PBEsol gives B₆Mo₂W (R-3m) a near-Fermi-level density of states (DOS, window half-width ≈ 0.2 eV) of 0.356 states/eV per atom.
PBEsol predicts that Ag₂AlBa (R-3m) (lattice fixed to that of BaCu₂Al) has a near-Fermi-level density of states (DOS, window half-width ≈ 0.2 eV) of 0.501 states/eV per atom, a mean carrier speed at the Fermi energy of 6.243 10⁵ m/s, a polarization-averaged intraband plasma energy of 5.491 eV, a free-carrier plasma energy in the ab plane of 6.353 eV, a Drude plasma energy ħω_p along the c axis of 3.123 eV and an orientation-averaged ρλ product of 13.40 10⁻¹⁶ Ω m².
r2SCAN gives GaNb₄Si (I422) a near-Fermi-level density of states (DOS, window half-width ≈ 0.2 eV) of 0.621 states/eV per atom.
AM05 predicts that Ga₃Ge₂Ti₃Zn (P-62m) has a near-Fermi-level density of states (DOS, window half-width ≈ 0.2 eV) of 0.582 states/eV per atom.
r²SCAN+rVV10 gives FeGeLa₃ (P4mm) a near-Fermi-level density of states (DOS, window half-width ≈ 0.2 eV) of 0.457 states/eV per atom.
rVV10 predicts that VMoNbS6 (Cm) (-1% biaxial strain in the (001) plane) has a near-Fermi-level density of states (DOS, window half-width ≈ 0.2 eV) of 0.409 states/eV per atom, an energy relative to the unstrained structure of 2.483 meV atom⁻¹ and a mean in-plane normal stress in the tension-positive convention of -2.328 GPa.
WC predicts that CuMg₂Pt (Cmmm) (lattice fixed to that of Mg₂PtPd) has a near-Fermi-level density of states (DOS, window half-width ≈ 0.2 eV) of 0.335 states/eV per atom.
LDA (VWN) gives PtS₃SeV (P3m1) a near-Fermi-level density of states (DOS, window half-width ≈ 0.2 eV) of 0.355 states/eV per atom, a spin polarisation of the electronic states near the Fermi level of 65.44 % and a maximum spin magnetic moment on a single atom of 1.058 μB.
PBEsol predicts that Ag₂BeO₄Pb (I-4) has a near-Fermi-level density of states (DOS, window half-width ≈ 0.2 eV) of 0.375 states/eV per atom.
r2SCAN gives Ti2CuPdAl2 (C2/m) a near-Fermi-level density of states (DOS, window half-width ≈ 0.2 eV) of 0.574 states/eV per atom, a spin polarisation of the electronic states near the Fermi level of 7.57 % and a maximum spin magnetic moment on a single atom of 1.068 μB.
HSE06 gives InNiSb (F-43m) a near-Fermi-level density of states (DOS, window half-width ≈ 0.2 eV) of 0.280 states/eV per atom and a mean carrier speed at the Fermi energy of 8.912 10⁵ m/s.
HSE06 predicts that Al₄Ni₂ScY (Amm2) has a near-Fermi-level density of states (DOS, window half-width ≈ 0.2 eV) of 0.325 states/eV per atom.
GFN1-xTB (tight binding) predicts that C₄Si₃Ta (P3m1) has a near-Fermi-level density of states (DOS, window half-width ≈ 0.2 eV) of 0.355 states/eV per atom.
LDA gives Mo₂C (molybdenum hemicarbide) (P-31m) a near-Fermi-level density of states (DOS, window half-width ≈ 0.2 eV) of 0.655 states/eV per atom.
optB88-vdW predicts that AlLaZn (Ima2) has a near-Fermi-level density of states (DOS, window half-width ≈ 0.2 eV) of 0.464 states/eV per atom.
SCAN predicts that Se₃SnTeZr (P3m1) (lattice fixed to that of ZrTiSe₃Te) has a near-Fermi-level density of states (DOS, window half-width ≈ 0.2 eV) of 0.232 states/eV per atom.
BLYP predicts that Ge (germanium) (P2₁/m) has a near-Fermi-level density of states (DOS, window half-width ≈ 0.2 eV) of 0.024 states/eV per atom.
LDA+U+SOC predicts that Hf2PdAg (P4/mmm) (on the lattice of Lu2PdAg) has a near-Fermi-level density of states (DOS, window half-width ≈ 0.2 eV) of 1.128 states/eV per atom.
vdW-DF2 gives Al₂Co₃Ge (Cmmm) (lattice fixed to that of Co₃Ga₂Ge) a near-Fermi-level density of states (DOS, window half-width ≈ 0.2 eV) of 0.452 states/eV per atom, a spin polarisation of the electronic states near the Fermi level of 45.14 % and a maximum spin magnetic moment on a single atom of 0.601 μB.
rev-vdW-DF2 predicts that Ge₃NbSiTi (C2) has a near-Fermi-level density of states (DOS, window half-width ≈ 0.2 eV) of 0.332 states/eV per atom.
optB88-vdW predicts that Ru₃Si₄W (R3) (shear strain of +0.75% between the [11-20] and [1-100] directions) has a near-Fermi-level density of states (DOS, window half-width ≈ 0.2 eV) of 0.581 states/eV per atom.
rMS-RPBEl gives Ta5Nb (Cmmm) a near-Fermi-level density of states (DOS, window half-width ≈ 0.2 eV) of 1.354 states/eV per atom.
LDA predicts that HfTaW₃ (I4mm) (lattice fixed to that of TaNbW₃) has a near-Fermi-level density of states (DOS, window half-width ≈ 0.2 eV) of 0.744 states/eV per atom.
LDA gives Pd₅SbSc (P4/mmm) a near-Fermi-level density of states (DOS, window half-width ≈ 0.2 eV) of 0.222 states/eV per atom.
BLYP gives CrMn₂Sn (F-43m) a near-Fermi-level density of states (DOS, window half-width ≈ 0.2 eV) of 1.556 states/eV per atom, a mean carrier speed at the Fermi energy of 1.786 10⁵ m/s, a spin polarisation of the electronic states near the Fermi level of -44.43 % and a maximum spin magnetic moment on a single atom of 3.451 μB.
r2SCAN gives N₂TaY (P6₃/mmc) a near-Fermi-level density of states (DOS, window half-width ≈ 0.2 eV) of 0.023 states/eV per atom.
LDA gives AgAlIrNb (F-43m) a near-Fermi-level density of states (DOS, window half-width ≈ 0.2 eV) of 0.442 states/eV per atom and a mean carrier speed at the Fermi energy of 1.941 10⁵ m/s.
HISS+SOC gives S₂Sc₃Se₂ (C2/m) (+3% equibiaxial strain in (001), other strain components zero) a near-Fermi-level density of states (DOS, window half-width ≈ 0.2 eV) of 0.232 states/eV per atom, an energy relative to the unstrained structure of 19.39 meV atom⁻¹ and a mean in-plane normal stress in the tension-positive convention of 4.537 GPa.
HSE06 predicts that Si₂TiZr₂ (P4/mbm) has a near-Fermi-level density of states (DOS, window half-width ≈ 0.2 eV) of 0.646 states/eV per atom.
TM predicts that AgBTe₂ (C2/m) has a near-Fermi-level density of states (DOS, window half-width ≈ 0.2 eV) of 0.296 states/eV per atom.
MS2 predicts that Sr2AgMg (P4/mmm) has a near-Fermi-level density of states (DOS, window half-width ≈ 0.2 eV) of 0.930 states/eV per atom.
PBEsol+SOC predicts that Heusler AlCo₂Nb has a near-Fermi-level density of states (DOS, window half-width ≈ 0.2 eV) of 0.356 states/eV per atom, a maximum spin magnetic moment on a single atom of 1.004 μB and a largest absolute orbital contribution to an atom's magnetic moment of 0.036 μB. In the lab, it shows an ordered moment of 0.67 μB (for Co).